DFT results

With GGA-PBEsol, we obtain for ZrTiN2 (Pmmn) a heat of formation of -1.9 eV/atom. Calculations on the (010) face of GeSiO4 (Pc, monoclinic) (7.1 Å thick film) with HSE06@PBE yield a calculated band gap of 4.9 eV. With GGA-PBE, we obtain for beta-Si3N4 (P63/m, hexagonal) (remark: doubtful: it includes the strain energy of another functional's geometry) a heat of formation of -1.0 eV/atom. Experimentally, it has a formation enthalpy of -828 kJ/mol (powder, 298.15 K, fluorine combustion calorimetry). With GGA-PBEsol, we obtain for the (010) surface of Cu2SnS3 (Cc) (5.7 Å film) (remark: doubtful) an E_vac − EF of 4.9 eV.